First-principles data

AlYO3 (P3m1), +2% biaxial strain in the (0001) plane; PET-OMat-S (machine-learned potential); mean atomic volume: 13 Å3/atom [experiment: unstrained AlYO3 (P63/mmc): volume 12.34 Å³/atom (diffraction)]
SbI3 (P-31m); PBE+D3(BJ); mean atomic volume: 41 Å3/atom [experiment: SbI3 (R-3): volume 42.20 Å³/atom (diffraction)]
orthorhombic In₂GaAs₃ (No. 44); PET-OMAD-S+D3(BJ) (machine-learned potential); mean atomic volume: 25 Å3/atom
vacancy-ordered double perovskite cesium hexachloroplatinate; r²SCAN; mean atomic volume: 31 Å3/atom [experiment: volume 29.41 Å³/atom (diffraction)]
orthorhombic Cs₂SnGeBr₃Cl₃ (No. 47), under biaxial strain of +1.5% in the (001) plane; PET-OMAD-S+D3(BJ) (machine-learned potential); mean atomic volume: 33 Å3/atom
MgZn4S3Se2 (R3m); PET-MAD-S 1.6+D3(BJ) (machine-learned potential); mean atomic volume: 21 Å3/atom
Li3AuCr2O6 (C2/m); PBE+U; mean atomic volume: 10 Å3/atom
LaSb2 (Cmcm), -1% biaxial strain in the (001) plane; GGA-PBEsol; mean atomic volume: 28 Å3/atom
trigonal H₂CdO₂ (No. 164), under biaxial strain of -1.6% in the (0001) plane; PBE+D3(BJ); mean atomic volume: 10 Å3/atom [experiment: unstrained H2CdO2 (Cm): volume 9.85 Å³/atom (diffraction)]
Si2GeSn (P3m1); PET-OMAD-S (machine-learned potential); mean atomic volume: 24 Å3/atom
zinc-blende GaAs (F-43m); MS2; mean atomic volume: 23 Å3/atom [experiment: volume 22.59 Å³/atom (diffraction)]
hexagonal PdCo (No. 187); GGA-PBE; mean atomic volume: 13 Å3/atom